First-principles data

Task: estimate the r2SCAN result for a neutral H interstitial in Sr$_{4}$HfO$_{6}$ (space group R$\bar{3}$c, rhombohedral) (periodic cell with 44 atoms).
Answer: calculated maximum gap around the Fermi energy 4.239 eV and calculated E$_{gap}$ (HOMO-LUMO) 0.000 eV

Task: estimate the PBEsol result for Ga substituting for Al (site 1 of 3) in InAl3N4 (space group R3m) (1 in 12).
Answer: calculated maximum gap around the Fermi energy 1.228 eV and calculated E$_{gap}$ (HOMO-LUMO) 1.228 eV

Task: estimate the HSE06 result for In$_{7}$GaGeP$_{7}$ (space group P1, triclinic) (middle pair).
Answer: calculated maximum gap around the Fermi energy 0.815 eV and calculated E$_{gap}$ (HOMO-LUMO) 0.000 eV

Task: estimate the PBE0 result for a Li atom occupying an Ag lattice site (site 2 of 2) in KAgCdSe$_{2}$ (space group P$\bar{1}$, triclinic) (1 of 6 replaced).
Answer: calculated maximum gap around the Fermi energy 3.292 eV and calculated E$_{gap}$ (HOMO-LUMO) 3.292 eV

Q: What does r²SCAN0 give for GeGa$_{2}$O$_{4}$ (space group Ama2, orthorhombic)?
A: The calculated maximum gap around the Fermi energy is 5.676 eV and the calculated E$_{gap}$ (HOMO-LUMO) is 5.676 eV.

Task: estimate the r2SCAN result for a Bi atom occupying a Cd lattice site (next to 2 S and 2 Se) in ordered CdS$_{0.75}$Se$_{0.25}$ (space group P$\bar{4}$m2, tetragonal) (1 of 16 replaced).
Answer: calculated maximum gap around the Fermi energy 1.290 eV and calculated E$_{gap}$ (HOMO-LUMO) 0.000 eV

In the lab, undoped LiI (NaCl structure, Fm-3m) shows a band gap of 6.1 eV.
Q: What does AM05 give for Se substituting for I in LiI (space group Fm-3m) (1 in 27)?
A: The calculated maximum gap around the Fermi energy is 4.120 eV and the calculated E$_{gap}$ (HOMO-LUMO) is 0.000 eV.

Q: What does HSE06 give for a Ba atom occupying a K lattice site in KAcCl$_{4}$ (space group P4/mmm, tetragonal) (1 of 4 replaced)?
A: The calculated maximum gap around the Fermi energy is 5.894 eV and the calculated E$_{gap}$ (HOMO-LUMO) is 0.000 eV.

Task: estimate the PBEsol result for an As atom occupying a Se lattice site in YSeF (space group P6$_{3}$/mmc, hexagonal) (1 of 8 replaced).
Answer: calculated maximum gap around the Fermi energy 1.127 eV and calculated E$_{gap}$ (HOMO-LUMO) 0.000 eV

Task: estimate the HSE06 result for a Cd atom occupying an Al lattice site in LiHfPtAl (space group F$\bar{4}$3m, cubic) (1 of 8 replaced).
Answer: calculated maximum gap around the Fermi energy 1.596 eV, calculated E$_{gap}$ (HOMO-LUMO) 0.000 eV and maximum site-projected spin moment 0.102 μ_B

Task: estimate the HSE06 result for an As atom occupying a Ge lattice site (site 1 of 5) in Ge$_{5}$Si$_{7}$ (space group Pm, monoclinic) (1 of 10 replaced).
Answer: calculated maximum gap around the Fermi energy 0.828 eV and calculated E$_{gap}$ (HOMO-LUMO) 0.000 eV

Q: What does r²SCAN+D3(BJ)-ATM give for P substituting for S in CuAlSSe (space group Cc) (1 in 10)?
A: The calculated maximum gap around the Fermi energy is 1.938 eV and the calculated E$_{gap}$ (HOMO-LUMO) is 0.000 eV.

Q: What does TPSS give for a neutral Te-site vacancy in Pb$_{2}$CdSTe$_{2}$ (space group P$\bar{3}$m1, trigonal) (periodic cell with 24 atoms)?
A: The calculated maximum gap around the Fermi energy is 0.300 eV and the calculated E$_{gap}$ (HOMO-LUMO) is 0.194 eV.

Task: estimate the DD-RSH-CAM+SOC result for Na substituting for K in K2P2O5F2 (space group C2/c) (1 in 8).
Answer: calculated maximum gap around the Fermi energy 10.75 eV and calculated E$_{gap}$ (HOMO-LUMO) 10.75 eV

Experimentally, undoped MgSe (zinc blende, F-43m) has a band gap of 4.05 eV (300 K).
Task: estimate the HSE06 result for a P atom occupying a Se lattice site in MgSe (space group P4$_{2}$/mnm, tetragonal) (1 of 16 replaced).
Answer: calculated maximum gap around the Fermi energy 1.782 eV, calculated E$_{gap}$ (HOMO-LUMO) 1.531 eV, total spin moment m$_{s}$ of the cell 1 μ_B and maximum site-projected spin moment 0.493 μ_B

Q: What does PBE0 give for Ga substituting for In (site 7 of 7) in In7NP3As3 (space group Imm2) (1 in 14)?
A: The calculated maximum gap around the Fermi energy is 0.948 eV and the calculated E$_{gap}$ (HOMO-LUMO) is 0.948 eV.

Q: What does HSE06 give for a Cd atom occupying an In lattice site (next to 3 P and 1 Sb) in In$_{3}$Al$_{3}$P$_{5}$Sb (space group Pm, monoclinic) (1 of 6 replaced) (remark: doubtful)?
A: The calculated maximum gap around the Fermi energy is 0.516 eV.

In experiments on undoped MoO3 (Pnma), the band gap is 2.8 eV (powder, diffuse reflectance).
Task: estimate the r2SCAN result for Ge substituting for Mo in alpha-MoO3 (space group Pnma) (12.5% Ge).
Answer: calculated maximum gap around the Fermi energy 0.410 eV and calculated E$_{gap}$ (HOMO-LUMO) 0.410 eV

Q: What does vdW-DF-cx give for a Pt atom occupying an Ag lattice site in AgP$_{3}$O$_{8}$ (space group C2/m, monoclinic) (1 of 4 replaced) (remark: doubtful)?
A: The calculated maximum gap around the Fermi energy is 2.204 eV.

Task: estimate the rev-vdW-DF2 result for SbAt$_{3}$ (space group R$\bar{3}$, rhombohedral).
Answer: calculated maximum gap around the Fermi energy 1.509 eV and calculated E$_{gap}$ (HOMO-LUMO) 1.509 eV

Task: estimate the HISS+SOC result for Ga$_{2}$AlPSb$_{2}$ (space group P1, triclinic).
Answer: calculated maximum gap around the Fermi energy 0.973 eV and calculated E$_{gap}$ (HOMO-LUMO) 0.973 eV

Measurements on undoped Ca2SnO4 (Pbam) find a band gap of 5.05 eV.
Q: What does HSE06 give for a Pb atom occupying a Ca lattice site in Ca$_{2}$SnO$_{4}$ (space group Pbam, orthorhombic) (1 of 8 replaced)?
A: The calculated maximum gap around the Fermi energy is 3.366 eV and the calculated E$_{gap}$ (HOMO-LUMO) is 3.366 eV.

Task: estimate the DD-r²SCANH result for AgHg$_{2}$BS$_{4}$ (space group Pmn2$_{1}$, orthorhombic).
Answer: calculated maximum gap around the Fermi energy 1.727 eV and calculated E$_{gap}$ (HOMO-LUMO) 1.727 eV

Q: What does r2SCAN give for an I atom occupying a Cl lattice site in a sheet of TlOCl (1 of 8 replaced)?
A: The calculated maximum gap around the Fermi energy is 1.418 eV and the calculated E$_{gap}$ (HOMO-LUMO) is 1.418 eV.

Q: What does HSE06 give for In$_{4}$Al$_{2}$NP$_{5}$ (space group Pm, monoclinic)?
A: The calculated maximum gap around the Fermi energy is 0.466 eV and the calculated E$_{gap}$ (HOMO-LUMO) is 0.466 eV.

Q: What does HSE06 give for Ga$_{5}$AlN$_{6}$ (space group Pmm2, orthorhombic)?
A: The calculated maximum gap around the Fermi energy is 3.307 eV and the calculated E$_{gap}$ (HOMO-LUMO) is 3.307 eV.

Task: estimate the HSE12s result for a Cl atom occupying a S lattice site in ordered W$_{0.25}$Mo$_{0.75}$S$_{0.5}$Se$_{1.5}$ (space group P$\bar{6}$m2, hexagonal) (1 of 6 replaced).
Answer: calculated maximum gap around the Fermi energy 0.236 eV, calculated E$_{gap}$ (HOMO-LUMO) 0.000 eV, total spin moment m$_{s}$ of the cell 0.998 μ_B and maximum site-projected spin moment 0.251 μ_B

Q: What does N12-SX give for a Cl atom occupying an O lattice site in SrLa$_{2}$RuO$_{6}$ (space group R$\bar{3}$, rhombohedral) (1 of 24 replaced) (remark: doubtful)?
A: The calculated maximum gap around the Fermi energy is 1.607 eV and the calculated E$_{gap}$ (HOMO-LUMO) is 1.607 eV.

Task: estimate the HSE06 result for a neutral In vacancy in ScIn2AlN4 (space group Amm2) (32-atom cell).
Answer: calculated maximum gap around the Fermi energy 1.028 eV, calculated E$_{gap}$ (HOMO-LUMO) 1.028 eV, total spin moment m$_{s}$ of the cell 3 μ_B and maximum site-projected spin moment 0.707 μ_B

Q: What does DD-r²SCANH give for a Sn atom occupying an Al lattice site in sodalite-type Ca$_{4}$Al$_{6}$O$_{13}$ (1 of 12 replaced)?
A: The calculated maximum gap around the Fermi energy is 4.374 eV, the calculated E$_{gap}$ (HOMO-LUMO) is 2.308 eV, the total spin moment m$_{s}$ of the cell is 1 μ_B and the maximum site-projected spin moment is 0.190 μ_B.

Measurements on BaTiO3 (perovskite, P4mm) find a band gap of 3.3 eV (approximate).
Task: estimate the HSE06 result for rhombohedral BaTiO$_{3}$.
Answer: calculated maximum gap around the Fermi energy 4.112 eV and calculated E$_{gap}$ (HOMO-LUMO) 4.112 eV

Q: What does r²SCAN0 give for MgZn$_{6}$Se$_{7}$ (space group R3m, rhombohedral)?
A: The calculated maximum gap around the Fermi energy is 3.491 eV and the calculated E$_{gap}$ (HOMO-LUMO) is 3.491 eV.